Simulation summary

CrMoPAs3 (space group Cm) was studied in r²SCAN, where its average volume per atom equals 15 Å³ per atom.
Within HSE06, HgMoIr2 (space group P4/mmm) is found to have an average volume per atom of 16 Å³ per atom.
Within PBEsol, Cu7Pd2 (space group P-31m) is found to have an average volume per atom of 12 Å³ per atom.
Within PBEsol, MoPd8 (space group I4/mmm) (-0.75% biaxial strain in the (001) plane) is found to have an average volume per atom of 14 Å³ per atom.
Within HSE06, SrAu2GeS2Se2 (space group P2_12_12) is found to have an average volume per atom of 27 Å³ per atom.
Within rSCAN, ordered InP0.25As0.75 (space group Amm2) is found to have an average volume per atom of 28 Å³ per atom.
Experimentally, C23H6F10O2S2 (P-1) at ambient pressure has a volume of 12.06 Å³/atom (293 K, diffraction). Within rVV10, C23H6F10O2S2 (space group P-1) (at 2 GPa) is found to have an average volume per atom of 10 Å³ per atom.
Fe5Si (space group P-3m1) (+1% biaxial strain in the (0001) plane) was studied in r²SCAN+rVV10 (remark: doubtful), where its average volume per atom equals 12 Å³ per atom.